Calculated properties

- Fe<sub>2</sub>CoPdNi<sub>2</sub>(100) surface (C2/m), film 7.5 angstroms in thickness: DFT (PBEsol) near-Fermi-level density of states (DOS, window half-width ≈ 0.2 eV) 1.049 states/eV per atom, degree of spin polarisation around E<sub>F</sub> -70.31 %, max. atomic spin moment m<sub>s</sub> 2.968 Bohr magnetons
- ReOCl<sub>4</sub> (I4): r2SCAN meta-GGA theoretical maximum gap around the Fermi energy 0.774 eV, theoretical occupied-unoccupied gap 0.774 eV
- MgZn<sub>5</sub>O<sub>6</sub> (P2), neutral zinc vacancy (site 2 of 3), 24-site supercell: PBEsol+D3(BJ) net spin magnetic moment per cell 1.946 Bohr magnetons, max. atomic spin moment m<sub>s</sub> 0.392 Bohr magnetons
- AuAsTe(001) surface (Pnma), film 8.6 angstroms in thickness: DFT (PBEsol) γ<sub>surf</sub> 0.66 J m-2
- Y8SiAs4S3 (R-3m), neutral As vacancy (site 1 of 2), 32-atom cell: SOGGA near-Fermi-level density of states (DOS, window half-width ≈ 0.4 eV) 0.305 states/eV per atom
- ordered Mg<sub>0.4</sub>Cd<sub>0.6</sub>S<sub>0.2</sub>Te<sub>0.8</sub> (R3m): DFT-LDA (remark: doubtful: it includes the strain energy of another functional's geometry) formation energy per atom -0.61 eV/atom
- Mg<sub>2</sub>PN<sub>3</sub> (Cmc2<sub>1</sub>), arsenic substituting for nitrogen (next to 2 P), 1/18 substitution: r²SCAN+D3(BJ)-ATM theoretical maximum gap around the Fermi energy 3.198 eV, theoretical occupied-unoccupied gap 3.198 eV [measured: undoped Mg2PN3 (Cmc21): band gap 5.3 eV (powder, N K-edge X-ray emission and absorption spectroscopy)]
- HfTa<sub>2</sub>Nb<sub>2</sub>, thin film exposing the (0001) face, about 10 Å thick, orientation given in the ordered crystal's axes, with vanadium in place of the outermost tantalum: HSE06 hybrid DFT magnetization M 0.32 μ_B/atom
- Nb4Pd4SiGe3 (Pm): DFT (PBEsol) near-Fermi-level density of states (DOS, window half-width ≈ 0.4 eV) 0.589 states/eV per atom, energy of mixing ΔE<sub>mix</sub> (reference states: NbPdSi and NbPdGe, both in space group Pnma) -0.646 meV atom⁻¹
- PtTeCl2 (P21/m), Se substituting for Cl (1-fold site), 1 in 16: DFT-LDA (remark: doubtful: the moment doesn't fit the electron count, so bands are partly filled on this k-mesh) net spin magnetic moment per cell 0.834 Bohr magnetons, max. atomic spin moment m<sub>s</sub> 0.246 Bohr magnetons
- Cu2ZnBr4 (I-42m): HSE06 hybrid DFT formation energy per atom -0.79 eV/atom
- Pb<sub>3</sub>Hg<sub>3</sub>SeS<sub>5</sub> (Cm): DFT (PBEsol) formation energy per atom -0.27 eV/atom
- Fe<sub>6</sub>Co<sub>5</sub>Ni, thin film exposing the (10-10) face, slab thickness ca. 10 Å, Miller indices {211} referred to the underlying cubic lattice: HSE06 hybrid DFT magnetization M 2.47 μ_B/atom
- Nb<sub>2</sub>Ir<sub>2</sub>GaBi (Fdd2): DFT-LDA theoretical maximum gap around the Fermi energy 0.373 eV, theoretical occupied-unoccupied gap 0.373 eV
- LaSc<sub>2</sub>BiO<sub>6</sub> (Pmm2), lead substituting for bismuth, 1/4 substitution: DFT (PBEsol) theoretical maximum gap around the Fermi energy 2.994 eV, theoretical occupied-unoccupied gap 0.000 eV
- FeCo2Ga (Fm-3m): PET-OMat-S (machine-learned potential) mean atomic volume 11.7 Å³/atom [measured: volume 11.80 Å³/atom (diffraction)]